Task: estimate the DFT (r2SCAN) result for CaAg2Al3 [P6/mmm].
Answer: mean atomic volume 19.2 Å³/atom

Task: estimate the hybrid DFT (HSE06) result for chalcopyrite CuAlSe2 [I-42d].
Answer: mean atomic volume 21.9 Å³/atom
Measurements on it find a volume of 21.54 Å³/atom (diffraction).

Q: What does hybrid DFT (HSE06) give for BaSrCdSb2 [Cmc21]?
A: The mean atomic volume is 35.7 Å³/atom.

Task: estimate the r2SCAN+rVV10 result for LiTlC4 [Immm].
Answer: mean atomic volume 14.3 Å³/atom

Q: What does r2SCAN+U give for CuCrO2 [I41/amd]?
A: The mean atomic volume is 10.1 Å³/atom.
Experiment gives CuCrO2 (R-3m) a volume of 10.91 Å³/atom (diffraction).

Q: What does DFT (r2SCAN) give for LiMg2AlS4 [P3m1]?
A: The mean atomic volume is 18.8 Å³/atom.

Task: estimate the r2SCAN+rVV10 result for VBO4 [I-4].
Answer: mean atomic volume 13.3 Å³/atom

Q: What does r2SCAN+rVV10 give for In3AsSe2Br2 [Imm2]?
A: The mean atomic volume is 30.8 Å³/atom.